Task: estimate the r²SCAN-L result for tetragonal CsAuCl3 perovskite (I4/mmm).
Answer: E_f -1.24 eV/atom

Task: estimate the HSE06+D3 result for Ba3ThSe7 (Imm2).
Answer: E_f -1.92 eV/atom

Task: estimate the BLYP result for LiClO4 (Pnma).
Answer: E_f -0.44 eV/atom
Experiment gives it a formation enthalpy of -380.3 kJ/mol (powder, 298.15 K, solution calorimetry).

Q: What does MS2 give for CeB6 (cerium boride) (Pm-3m)?
A: The E_f is -0.53 eV/atom.
In experiments on CeB6 (Pm-3m), the formation enthalpy is -351.6 kJ/mol (298 K).

Q: What does RPBE give for LaFe4Sb12 (Im-3)?
A: The E_f is -0.18 eV/atom.

Task: estimate the GGA-PBEsol result for KNb3O8 (Cmcm).
Answer: E_f -2.67 eV/atom

Task: estimate the r²SCANh result for Cu2ZnGeSe4 (I-4).
Answer: E_f -0.49 eV/atom

Task: estimate the SCAN result for CsTmCdTe3 (cesium thulium cadmium telluride) (Cmcm).
Answer: E_f -1.20 eV/atom

Task: estimate the HSEsol result for Na2CdSnS4 (sodium cadmium tin sulfide) (C2).
Answer: E_f -0.89 eV/atom

Task: estimate the GGA-PBEsol result for BaHo2CuO5 (barium holmium copper oxide) (Pnma).
Answer: E_f -2.82 eV/atom

Q: What does r2SCAN meta-GGA give for alpha-KHF2 (I4/mcm)?
A: The E_f is -2.42 eV/atom.
As measured, KHF2 (I4/mcm) has a formation enthalpy of -927.8 kJ/mol (298.15 K, evaluated thermochemical table).

Task: estimate the DFT-LDA result for BaMn2P2 (I4/mmm).
Answer: E_f -0.82 eV/atom

Q: What does OFR2 give for alpha-CaSiN2?
A: The E_f is -1.32 eV/atom.

Task: estimate the optB86b-vdW result for Ba2BiInSe5 (barium bismuth indium selenide) (Cmc21).
Answer: E_f -1.27 eV/atom

Q: What does DFT-LDA give for Ti2AlN (P63/mmc)?
A: The E_f is -1.40 eV/atom.

Q: What does optB86b-vdW give for cubic SrF2 (Fm-3m)?
A: The E_f is -4.10 eV/atom.
As measured, SrF2 (Fm-3m) has a formation enthalpy of -1216 kJ/mol (298 K).

Task: estimate the vdW-DF2 result for intermetallic GdAg2 (I4/mmm).
Answer: E_f -0.36 eV/atom

Q: What does r²SCAN, corrected for spin-orbit coupling give for D022 TaAl3?
A: The E_f is -0.36 eV/atom.
In the lab, it shows a formation enthalpy of -26.1 kcal/mol (298 K).

Task: estimate the optB86b-vdW result for h-LuMnO3 (P63cm).
Answer: E_f -2.83 eV/atom

Q: What does r²SCANh give for Sr(N3)2 (Fddd)?
A: The E_f is -0.20 eV/atom.
As measured, Sr(N3)2 (Fddd) has a formation enthalpy of 7.193 kJ/mol (thermochemical measurement).

Task: estimate the revPBE result for perovskite YTiO3.
Answer: E_f -3.03 eV/atom

Task: estimate the DFT-LDA result for NaB15 (sodium boride) (Imma).
Answer: E_f -0.04 eV/atom

Task: estimate the revPBE+D3 result for LiV3O8 (P21/m).
Answer: E_f -2.16 eV/atom

Task: estimate the DFT-LDA result for cubic Laves phase CaAl2.
Answer: E_f -0.38 eV/atom
Experimentally, CaAl2 (Fd-3m) has a formation enthalpy of -100 kJ/mol.